We ran r²SCAN+rVV10 on rutile vanadium dioxide [P42/mnm, #136] and found that its cell volume per atom is 10 Å^3/atom. Experimentally, VO2 (P42/mnm) has a volume of 9.77 Å³/atom (diffraction).
We ran PBE on Hf2N3Zr2 [R3m, #160] (under biaxial strain of -0.8% in the (0001) plane) and found that its cell volume per atom is 14 Å^3/atom.
When ordered Hf0.5Zr0.25Ti0.25O2 [R3m, #160] (at a pressure of 4 GPa) is calculated with r2SCAN, the unit-cell parameter a is 3.538 Å, the c is 34.19 Å, the crystal density is 8.389 g/cm³, the mean distance to the closest neighbouring atom is 2.121 Å, the distance from oxygen to the closest atom in its first coordination shell is 2.010 Å and the maximum first-shell bond length around oxygen is 2.483 Å.
When Mn6N2PdRu [P4/mmm, #123] is calculated with PBE (remark: doubtful), the heat of formation is -0.2 eV/atom.